Computed values

Formula  Symmetry  Case  expt.  Functional  Remark  Result
Na2PdC2  P-3m1  P substituting for C, 1 in 12  -  DFT (r2SCAN)  doubtful  energy of substitution 0.71 eV
MgZnCd2O4  Pm  -  -  WC  -  average volume per atom 14.0 Å3/atom
SnSi5Ge6  P3m1  neutral Ge vacancy (site 5 of 6), 48-atom supercell  -  DFT-LDA  doubtful: the moment doesn't fit the electron count, so bands are partly filled on this k-mesh  calculated E_gap (HOMO-LUMO) 0.000 eV
PtAl  P4/mmm  (110) surface, 13.7 Å film  -  MEAM (force field)  doubtful  E_surf 1.85 J m⁻²
Ni2Cl3Br  C2/m  -  -  DFT (PBE)  doubtful: it includes the strain energy of another functional's geometry  formation energy from the elements -0.69 eV per atom
Ba4SO3  Pm-3m  -  -  DFT (PBEsol)  -  formation energy from the elements -2.32 eV per atom
Cu  Fm-3m  (001) surface, 5.3 Å film  -  DFT (PBEsol)  -  mean nearest-neighbour distance 2.501 Å; vertical distance between the film's topmost and bottommost nuclei 3.494 Å; minimum nearest-neighbour distance 2.501 Å
(100) CeRh2P2 surface  P4/nmm  8.2 Å slab  -  MS2  -  D(E) averaged from about 0.2 eV below to about 0.2 eV above EF 0.921 states/eV per atom
BaSrHfZrO6  I-4  -  -  BLYP  -  formation energy from the elements -3.46 eV per atom
Sn4S3Se5  Cm  -  -  PBE+D3  -  VRH shear modulus G 18.63 GPa; Hill-averaged Young's modulus 46.46 GPa; Poisson's ratio (Voigt–Reuss–Hill average) 0.247
NbP  I41md  (110) surface, 4.7 Å film  -  RPBE  doubtful: it includes the strain energy of another functional's geometry  E_surf 1.84 J m⁻²
In3P2As  I-4m2  -  -  PET-OMat-S (machine-learned potential)  without LO-TO splitting  highest optical phonon frequency at Γ 302 cm^-1
Mg3ZnO4  Pm-3m  neutral Mg vacancy, 32-atom cell  -  PBE+D3(BJ)  doubtful: the moment doesn't fit the electron count, so bands are partly filled on this k-mesh  net spin magnetic moment per cell 0.847 Bohr magnetons; largest atomic spin magnetic moment 0.053 Bohr magnetons
Sr8Pt3Au5As8  Amm2  -  -  DFT (PBE)  -  formation energy from the elements -0.97 eV per atom
scheelite LaNbO4  -  -  LaNbO4 (monoclinic fergusonite, C2/c): band gap = 4.35 eV (powder, UV-vis diffuse reflectance)  HSE06@PBE  -  calculated maximum bandgap in the neighbourhood of the Fermi energy 6.205 eV; calculated E_gap (HOMO-LUMO) 6.205 eV
HfTeSe  -  sheet  -  DFT-LDA  -  electron work function 5.19 eV
(11-20) Cd3SSeTe surface  P3m1  6.6 Å slab  -  DFT (PBE)  -  electron affinity 4.10 eV
AlBN2  Pmc21  Zn substituting for B, 1 in 16  -  DFT (PBEsol)  -  energy of substitution 3.55 eV
HfSe2  P-3m1  with -3% equibiaxial strain applied parallel to (0001)  unstrained HfSe2 (CdI2-type layered hexagonal, P-3m1): band gap = 1.22 eV (single crystal, 300 K, optical absorption)  mBJ  -  calculated maximum bandgap in the neighbourhood of the Fermi energy 0.419 eV; calculated E_gap (HOMO-LUMO) 0.419 eV
BaB2S4  Cc  neutral B-on-S antisite defect (site 1 of 4), 28-atom supercell  -  optB88-vdW  -  net spin magnetic moment per cell 1 Bohr magnetons; largest atomic spin magnetic moment 0.553 Bohr magnetons
TlBiS2  R-3m  -  volume = 26.59 Å³/atom (295 K, diffraction)  MACE-MPA-0 (machine-learned potential)  -  average volume per atom 28.1 Å3/atom
herzenbergite (SnS)  -  (110) slab, 5.7 Å slab  bulk SnS (orthorhombic puckered-layer (Pmcn), Pnma): smallest direct gap = 1.28 eV (300 K, polarized reflection/transmission)  HSEsol  -  calculated smallest valence-to-conduction band gap at the same k-point 1.623 eV
(10-10) wurtzite SiC surface  -  8.0 Å layer with hydrogen surface passivation  -  RPBE  -  ionization potential 4.92 eV
CsInI2  P-3m1  (10-10) surface, 13.4 Å film  -  DFT (PBE)  -  calculated smallest valence-to-conduction band gap at the same k-point 2.594 eV
(11-20) InAlAsSb surface  R3m  5.8 Å slab  -  DFT (PBEsol)  doubtful: the cell's symmetry or starting geometry may have kept it from a lower structure  electron work function 4.28 eV
L12 ScAl3  Pm-3m  neutral N in an interstitial position, 32-atom supercell  -  DFT (r2SCAN)  -  D(E) averaged from about 0.4 eV below to about 0.4 eV above EF 0.328 states/eV per atom
Cd2Al4Se5S3  Cm  -  -  PBE+D3(BJ)  -  effective mass of electrons 0.19 mₑ
(10-11) IrPd surface  R-3m  7.1 Å slab  -  PET-OMat-S (machine-learned potential)  -  E_surf 1.85 J m⁻²
ZrTiO4  Pc  neutral O vacancy (site 1 of 4), 24-atom cell  undoped ZrTiO4 (alloy, Pbcn): band gap = 3.65 eV (diffuse reflectance at room temperature)  DFT (PBEsol)  -  calculated maximum bandgap in the neighbourhood of the Fermi energy 2.602 eV; calculated E_gap (HOMO-LUMO) 0.381 eV
W4Te3S5  -  isolated sheet  -  DFT (PBE)  -  D(E) averaged from about 0.4 eV below to about 0.4 eV above EF 0.235 states/eV per atom; enthalpy of mixing from the two-dimensional end members WTe2 and WS2 of the same structure type -30.84 meV/atom
(11-20) CaMn2PAs surface  P3m1  3.7 Å slab  -  MACE-MPA-0 (machine-learned potential)  -  E_surf 1.01 J m⁻²
MgCd3Se2S2  Pm  -  -  HSE06@PBE  -  calculated E_gap 2.01 eV